- hexagonal CaO<sub>2</sub> in No. 191: DFT (PBE) formation energy from the elements -1.2 eV atom⁻¹; vs observed: CaO2 (C11, I4/mmm): formation enthalpy -652.7 kJ/mol, or -2.255 eV/atom (298.15 K)
- Sb2Te2S in R-3m: r2SCAN+rVV10 D<sub>calc</sub> 5.88 g/cc, signed distance to the hull of all other phases (positive above) 2 meV per atom, crystal binding energy relative to isolated atoms 2.92 eV atom⁻¹
- rhombohedral TaSCl in No. 160: r2SCAN+rVV10 formation energy from the elements -1.4 eV atom⁻¹
- rhombohedral AlMoO<sub>3</sub> in No. 155: r2SCAN+U magnetic moment per atom 0.0 Bohr magnetons per atom
- AsF5 in P63/mmc: r2SCAN+rVV10 volume per atom 14 Å3/atom; vs observed: volume 15.42 Å³/atom (diffraction)
- tetragonal BaCr<sub>2</sub>Se<sub>2</sub> in No. 139: DFT (r2SCAN) volume per atom 23 Å3/atom
- orthorhombic Au<sub>3</sub>InSe<sub>4</sub> in No. 72: hybrid DFT (HSE06) calculated smallest direct gap 1.45 eV
- monoclinic LiPt<sub>2</sub>O<sub>4</sub> in No. 15: DFT (r2SCAN) volume per atom 12 Å3/atom
- Mg2Cu in Fddd: DFT (PBE) formation energy from the elements -0.1 eV atom⁻¹; vs observed: formation enthalpy -28.65 kJ/mol (calorimetry)
- monoclinic Cu<sub>2</sub>O(SeO<sub>4</sub>) in No. 12: DFT (r2SCAN) volume per atom 13 Å3/atom
- orthorhombic CoTeO<sub>4</sub> in No. 30: r2SCAN+rVV10 magnetic moment per atom 0.0 Bohr magnetons per atom
- monoclinic Cs<sub>3</sub>PbF<sub>5</sub> in No. 6: DFT (r2SCAN) formation energy from the elements -2.7 eV atom⁻¹